Simulation summary

1. Ru₂ZnB₂ [I4₁/amd, no. 141]: DFT-r2SCAN rigidity modulus 97 GPa, Young's modulus E 253 GPa
2. EuCu3Mn4O12 [Im-3]: DFT-r2SCAN (remark: the magnetic order is undecided) maximum local moment m_max 6.20 μ_B, magnetic polarization J 0.21 T, abs(P(EF)) 15 %
3. AlPO4 [P6cc]: r2SCAN+rVV10 volume 20.1 Å³/atom; vs experiment: AlPO4 (P3121): volume 12.89 Å³/atom (diffraction)
4. K₂Sr₂CuO₂(CO₃)₂ [Cmce, no. 64]: r2SCAN linear response, mean field molecular-field Néel point from a linear-response calculation 366 K
5. ZrTiB₄ [Immm, no. 71]: DFT-r2SCAN calculated bandgap energy 0.00 eV
6. Pb(BF4)2 [P-3m1]: r2SCAN+rVV10 lowest zone-center optical phonon frequency -8 1/cm, highest optical phonon frequency for q → 0 including the nonanalytic term 1196 1/cm
7. LuCo₃ [R-3m, no. 166]: DFT-r2SCAN enthalpy of formation -0.16 eV per atom
8. Ba₃V₂O₇ [I4/mmm, no. 139]: r2SCAN+U+rVV10 enthalpy of formation -2.94 eV per atom